Simulation summary

Crystal & Space group & System & Theory & Remark & Result & observed \\
\hline
MgO₂Zn & P6̄m2 & - & GW (G0W0@PBE) & - & calculated band gap 2.95 eV & Mg0.5Zn0.5O (alloy): band gap 4.5 eV (film) \\
CuGaO2 & P3m1 & -1% biaxial strain in the (0001) plane & PBE+D3(BJ) & - & average volume per atom 11.8 Å³ per atom & unstrained CuGaO2 (R-3m): volume 11.32 Å³/atom (diffraction) \\
SnTaTe₆Ti & - & freestanding sheet & r2SCAN & doubtful & work function 5.14 eV & - \\
MnPS₃ & - & freestanding sheet, on the lattice of MnPSe3 & LDA (VWN) & - & calculated band gap 0.00 eV & - \\
AgIn & P6̄m2 & +4.5% biaxial strain in the (0001) plane & PBEsol & - & unit-cell parameter a 3.307 Å; lattice constant c 4.397 Å; ρ_calc 8.878 g/cm^3; mean nearest-neighbor separation 2.912 Å; minimum first-shell coordination distance d_min of In 2.912 Å; largest In–ligand distance in the first coordination shell 3.307 Å & - \\
Ca₂MgO₆Zn₃ & R3 & - & SevenNet-l3i5 (machine-learned potential) & - & c44 29.78 GPa & - \\
SSeZn₂ & P3m1 & -2.25% uniaxial strain along [0001] & PBEsol & - & unit-cell parameter a 3.904 Å; lattice constant c 6.236 Å; ρ_calc 4.878 g/cm^3; mean nearest-neighbor separation 2.340 Å; minimum first-shell coordination distance d_min of Se 2.406 Å; largest Se–ligand distance in the first coordination shell 2.425 Å & - \\
Ti4GeC3 & P-43m & - & GFN1-xTB (tight binding) & - & incompressibility 107 GPa & - \\
BaIrO₄Sr & I4mm & - & SevenNet-l3i5 (machine-learned potential) & - & GH 49.86 GPa; E_VRH 130.3 GPa; c11 209.6 GPa; c12 65.04 GPa; c13 67.49 GPa; c33 195.7 GPa & - \\
alpha-MoO3 & Pnma & - & HSE06@PBE & - & calculated band gap 3.43 eV & band gap 2.8 eV (powder, diffuse reflectance) \\
BaOSSr & R3m & - & revTPSS & - & calculated band gap 2.21 eV & - \\
GaIn₃SSe₃ & P3m1 & +2.4% biaxial strain in the (0001) plane, other dimensions held & PBE+D3(BJ) & doubtful: the gap is so narrow that the bands may be crossed or inverted & calculated Eg (direct) 0.139 eV & - \\